Computed values

[r2SCAN] triclinic CuMg₂IrO₆ in P1, No. 1: atomic volume = 10 Å^3/atom
[r2SCAN] triclinic BGGSe in P1, No. 1: atomic volume = 27 Å^3/atom
[r2SCAN] triclinic La₄Ti₅Te₃O₂₄ in P1, No. 1: atomic volume = 13 Å^3/atom
[PBEsol] rock salt barium oxide in Fm3̄m, No. 225: atomic volume = 21 Å^3/atom
[r2SCAN+U] tetragonal Ba₃V₂O₇ in I4/mmm, No. 139: atomic volume = 14 Å^3/atom
[r2SCAN+U] triclinic YbVO₃ in P1̄, No. 2: atomic volume = 11 Å^3/atom; vs measured: YbVO3 (Pnma): volume = 10.99 Å³/atom (diffraction)
[r2SCAN] orthorhombic SrGd₂O₄ in Pnma, No. 62: atomic volume = 15 Å^3/atom; vs measured: volume = 15.12 Å³/atom (diffraction)
[r2SCAN] hexagonal TbNi₄Cu in P6̄m2, No. 187: atomic volume = 13 Å^3/atom
[r2SCAN] orthorhombic TiAsTe in Immm, No. 71: atomic volume = 20 Å^3/atom; vs measured: volume = 20.00 Å³/atom (153 K, diffraction)
[r2SCAN] orthorhombic K₂AgP in Cmcm, No. 63: atomic volume = 28 Å^3/atom; vs measured: volume = 28.14 Å³/atom (diffraction)
[r2SCAN+rVV10] hexagonal V₂AlN in P6₃/mmc, No. 194, spin-paired calculation: atomic volume = 11 Å^3/atom
[r2SCAN+rVV10] monoclinic Ta₂WTe₆ in C2/m, No. 12: atomic volume = 27 Å^3/atom
[r2SCAN] monoclinic Sc₆GeS₅ in C2/m, No. 12: atomic volume = 18 Å^3/atom
[r2SCAN+rVV10] monoclinic ZrVO₄ in P2/c, No. 13: atomic volume = 10 Å^3/atom
[r2SCAN] Zr4Nb3N8 in P-1, no spin: atomic volume = 12 Å^3/atom
[r2SCAN] La3Pd3Zn3H2 in P-62m, no spin: atomic volume = 19 Å^3/atom
[r2SCAN+rVV10] monoclinic InSbS₄ in P2/m, No. 10: atomic volume = 23 Å^3/atom
[r2SCANh] triclinic Ag₈Ga₇BSe₈S₈ in P1, No. 1: atomic volume = 22 Å^3/atom
[r2SCAN] cubic perovskite SrWO₃: atomic volume = 13 Å^3/atom
[r2SCAN] trigonal SrMg₂N₂ in P3̄m1, No. 164: atomic volume = 14 Å^3/atom
[r2SCAN] orthorhombic Sr₂Au₅Sn₃ in Ibam, No. 72: atomic volume = 24 Å^3/atom
[r2SCAN+U] rhombohedral LiLa₂FeO₆ in R3̄, No. 148: atomic volume = 11 Å^3/atom
[r2SCAN] BaAg2GeTe4 in I-42m: atomic volume = 33 Å^3/atom
[r2SCANh] tetragonal B₂AsP in I4̄2d, No. 122: atomic volume = 13 Å^3/atom